Calculated properties

Within Boltzmann equation in r²SCAN, BeGeAs2 (I-42d) is found to have a wave-like tunneling fraction of the lattice thermal conductivity at 300 K from the Boltzmann transport equation with r2SCAN of 0.30 %, a ratio of maximum to minimum directional lattice thermal conductivity at 300 K from the Boltzmann transport equation with the r2SCAN functional of 1.02, a lowest principal lattice thermal conductivity at 300 K from the phonon Boltzmann equation with r2SCAN force constants of 45.25 W/m-K, a mean relative spectral width of the phonon modes at 300 K from Boltzmann transport theory at the r²SCAN level of 0.24 % and an isotropic average of the lattice thermal conductivity at 300 K at the r2SCAN level of 45.99 W/m-K.

Ag2HfTe3 (C2/m) was studied in Boltzmann equation in r²SCAN, where its wave-like tunneling fraction of the lattice thermal conductivity at 300 K from the Boltzmann transport equation with r2SCAN equals 13.72 %, its ratio of maximum to minimum directional lattice thermal conductivity at 300 K from the Boltzmann transport equation with the r2SCAN functional equals 1.84, its lowest principal lattice thermal conductivity at 300 K from the phonon Boltzmann equation with r2SCAN force constants equals 0.56 W/m-K, its average frequency-normalised phonon broadening at 300 K at the r2SCAN level equals 5.9 % and its mean κ_lat at T = 300 K obtained by solving the phonon Boltzmann equation with r2SCAN force constants equals 0.81 W/m-K.

CuIn3Sb2Te2 (P-4m2) was studied in Boltzmann equation in r²SCAN+rVV10, where its wave-like tunneling fraction of the lattice thermal conductivity at 300 K from the Boltzmann transport equation with r2SCAN equals 1.07 %, its ratio of maximum to minimum directional lattice thermal conductivity at 300 K from the Boltzmann transport equation with the r2SCAN functional equals 1.29, its smallest principal value of the lattice thermal conductivity tensor at 300 K from r²SCAN with van der Waals interactions equals 5.83 W/m-K, its mean relative spectral width of the phonon modes at 300 K from Boltzmann transport theory at the r²SCAN level equals 1.36 % and its mean κ_lat at T = 300 K obtained by solving the phonon Boltzmann equation with r2SCAN force constants equals 6.97 W/m-K.

CaZn2Te3 (Cc) was studied in Boltzmann equation in r²SCAN+rVV10, where its wave-like tunneling fraction of the lattice thermal conductivity at 300 K from the Boltzmann transport equation with r2SCAN equals 19.48 %, its ratio of maximum to minimum directional lattice thermal conductivity at 300 K from the Boltzmann transport equation with the r2SCAN functional equals 1.25, its lowest principal lattice thermal conductivity at 300 K from the phonon Boltzmann equation with r2SCAN force constants equals 0.72 W/m-K, its mean relative spectral width of the phonon modes at 300 K from Boltzmann transport theory at the r²SCAN level equals 4.17 % and its mean κ_lat at T = 300 K obtained by solving the phonon Boltzmann equation with r2SCAN force constants equals 0.81 W/m-K.

lanthanum oxide bromide (LaOBr) (P4/nmm) was studied in Boltzmann equation in r²SCAN, where its wave-like tunneling fraction of the lattice thermal conductivity at 300 K from the Boltzmann transport equation with r2SCAN equals 2.62 %, its κ_lat anisotropy (most conductive over least conductive direction) at T = 300 K in r2SCAN with a dispersion correction equals 3.66, its smallest principal value of the lattice thermal conductivity tensor at 300 K from r²SCAN with van der Waals interactions equals 1.81 W/m-K, its mean fractional phonon linewidth ⟨Γ/ω⟩ at T = 300 K from vdW-corrected r²SCAN equals 1.94 % and its r2SCAN orientation-averaged lattice thermal conductivity κ_lat at T = 300 K (dispersion included for layered and chain crystals) equals 5.02 W/m-K.

Within Boltzmann equation in r²SCAN+rVV10, SrMg2Bi2 (P-3m1) is found to have a wave-like tunneling fraction of the lattice thermal conductivity at 300 K from the Boltzmann transport equation with r2SCAN of 0.74 %, a κ_lat anisotropy (most conductive over least conductive direction) at T = 300 K in r2SCAN with a dispersion correction of 1.02, a smallest principal value of the lattice thermal conductivity tensor at 300 K from r²SCAN with van der Waals interactions of 5.58 W/m-K, a mean fractional phonon linewidth ⟨Γ/ω⟩ at T = 300 K from vdW-corrected r²SCAN of 0.9 % and a mean κ_lat at T = 300 K obtained by solving the phonon Boltzmann equation with r2SCAN force constants of 5.67 W/m-K.

Measurements on BiVO4 (C2/c) find a thermal conductivity of 1.74 W/(m K) (polycrystal, 96% dense, 295 K, laser flash diffusivity with DSC heat capacity). Within Boltzmann equation in r²SCAN, tetragonal scheelite BiVO4 (I41/a) is found to have a wave-like tunneling fraction of the lattice thermal conductivity at 300 K from the Boltzmann transport equation with r2SCAN of 39.30 %, a lattice thermal conductivity anisotropy κ_max/κ_min at 300 K (r2SCAN) of 1.31, a smallest principal value of the lattice thermal conductivity tensor at 300 K calculated with the r²SCAN functional of 1.35 W/m-K, an average frequency-normalised phonon broadening at 300 K at the r2SCAN level of 6.6 % and a mean κ_lat at T = 300 K obtained by solving the phonon Boltzmann equation with r2SCAN force constants of 1.63 W/m-K.

Within Boltzmann equation in r²SCAN, Sr3Ga2O6 (I4/mmm) is found to have a wave-like tunneling fraction of the lattice thermal conductivity at 300 K from the Boltzmann transport equation with r2SCAN of 9.69 %, a ratio of maximum to minimum directional lattice thermal conductivity at 300 K from the Boltzmann transport equation with the r2SCAN functional of 1.37, a lowest principal lattice thermal conductivity at 300 K from the phonon Boltzmann equation with r2SCAN force constants of 4.52 W/m-K, a mean relative spectral width of the phonon modes at 300 K from Boltzmann transport theory at the r²SCAN level of 2.97 % and a mean κ_lat at T = 300 K obtained by solving the phonon Boltzmann equation with r2SCAN force constants of 5.64 W/m-K.

chalcopyrite BeSnP2 was studied in Boltzmann equation in r²SCAN+rVV10, where its wave-like tunneling fraction of the lattice thermal conductivity at 300 K from the Boltzmann transport equation with r2SCAN equals 0.37 %, its ratio of maximum to minimum directional lattice thermal conductivity at 300 K from the Boltzmann transport equation with the r2SCAN functional equals 1.12, its lowest principal lattice thermal conductivity at 300 K from the phonon Boltzmann equation with r2SCAN force constants equals 32.57 W/m-K, its mean relative spectral width of the phonon modes at 300 K from Boltzmann transport theory at the r²SCAN level equals 0.29 % and its mean κ_lat at T = 300 K obtained by solving the phonon Boltzmann equation with r2SCAN force constants equals 35.14 W/m-K.

Bi6MoO12 (R-3) was studied in Boltzmann equation in r²SCAN, where its wave-like tunneling fraction of the lattice thermal conductivity at 300 K from the Boltzmann transport equation with r2SCAN equals 44.38 %, its lattice thermal conductivity anisotropy κ_max/κ_min at 300 K (r2SCAN) equals 1.43, its smallest principal value of the lattice thermal conductivity tensor at 300 K calculated with the r²SCAN functional equals 1.08 W/m-K, its average frequency-normalised phonon broadening at 300 K at the r2SCAN level equals 7.8 % and its mean κ_lat at T = 300 K obtained by solving the phonon Boltzmann equation with r2SCAN force constants equals 1.24 W/m-K.

Within Boltzmann equation in r²SCAN, Ba2Ga2O5 (Pbca) is found to have a wave-like tunneling fraction of the lattice thermal conductivity at 300 K from the Boltzmann transport equation with r2SCAN of 26.45 %, a ratio of maximum to minimum directional lattice thermal conductivity at 300 K from the Boltzmann transport equation with the r2SCAN functional of 1.61, a smallest principal value of the lattice thermal conductivity tensor at 300 K calculated with the r²SCAN functional of 1.27 W/m-K, a mean relative spectral width of the phonon modes at 300 K from Boltzmann transport theory at the r²SCAN level of 2.69 % and a mean κ_lat at T = 300 K obtained by solving the phonon Boltzmann equation with r2SCAN force constants of 1.67 W/m-K.

pyrochlore Y2Ge2O7 (Fd-3m) was studied in Boltzmann equation in r²SCAN, where its wave-like tunneling fraction of the lattice thermal conductivity at 300 K from the Boltzmann transport equation with r2SCAN equals 8.00 %, its ratio of maximum to minimum directional lattice thermal conductivity at 300 K from the Boltzmann transport equation with the r2SCAN functional equals 1.00, its lowest principal lattice thermal conductivity at 300 K from the phonon Boltzmann equation with r2SCAN force constants equals 7.83 W/m-K, its mean relative spectral width of the phonon modes at 300 K from Boltzmann transport theory at the r²SCAN level equals 2.30 % and its isotropic average of the lattice thermal conductivity at 300 K at the r2SCAN level equals 7.83 W/m-K.

Within Boltzmann equation in r²SCAN, Hg3BeS4 (I-42m) is found to have a wave-like tunneling fraction of the lattice thermal conductivity at 300 K from the Boltzmann transport equation with r2SCAN of 31.76 %, a ratio of maximum to minimum directional lattice thermal conductivity at 300 K from the Boltzmann transport equation with the r2SCAN functional of 1.27, a lowest principal lattice thermal conductivity at 300 K from the phonon Boltzmann equation with r2SCAN force constants of 0.51 W/m-K, a mean relative spectral width of the phonon modes at 300 K from Boltzmann transport theory at the r²SCAN level of 7.73 %, a mean κ_lat at T = 300 K obtained by solving the phonon Boltzmann equation with r2SCAN force constants of 0.60 W/m-K and an isotropically averaged lattice contribution to the thermal conductivity for a crystallite size of 20 nm at 300 K (DFT, r2SCAN) of 0.438 W/m-K.

Within Boltzmann equation in r²SCAN, Li2MgCdP2 (P-4m2) is found to have a wave-like tunneling fraction of the lattice thermal conductivity at 300 K from the Boltzmann transport equation with r2SCAN of 4.02 %, a ratio of maximum to minimum directional lattice thermal conductivity at 300 K from the Boltzmann transport equation with the r2SCAN functional of 1.25, a lowest principal lattice thermal conductivity at 300 K from the phonon Boltzmann equation with r2SCAN force constants of 3.23 W/m-K, a mean relative spectral width of the phonon modes at 300 K from Boltzmann transport theory at the r²SCAN level of 2.15 % and an isotropic average of the lattice thermal conductivity at 300 K at the r2SCAN level of 3.77 W/m-K.

Within Boltzmann equation in r²SCAN, In2CS (I-42d) is found to have a wave-like tunneling fraction of the lattice thermal conductivity at 300 K from the Boltzmann transport equation with r2SCAN of 0.72 %, a ratio of maximum to minimum directional lattice thermal conductivity at 300 K from the Boltzmann transport equation with the r2SCAN functional of 1.11, a lowest principal lattice thermal conductivity at 300 K from the phonon Boltzmann equation with r2SCAN force constants of 15.05 W/m-K, a mean relative spectral width of the phonon modes at 300 K from Boltzmann transport theory at the r²SCAN level of 0.68 %, a mean κ_lat at T = 300 K obtained by solving the phonon Boltzmann equation with r2SCAN force constants of 15.58 W/m-K and an isotropically averaged lattice contribution to the thermal conductivity for a crystallite size of 20 nm at 300 K (DFT, r2SCAN) of 3.06 W/m-K.

Th2C2Te (C2/c) was studied in Boltzmann equation in r²SCAN, where its wave-like tunneling fraction of the lattice thermal conductivity at 300 K from the Boltzmann transport equation with r2SCAN equals 1.00 % and its average frequency-normalised phonon broadening at 300 K at the r2SCAN level equals 0.7 %.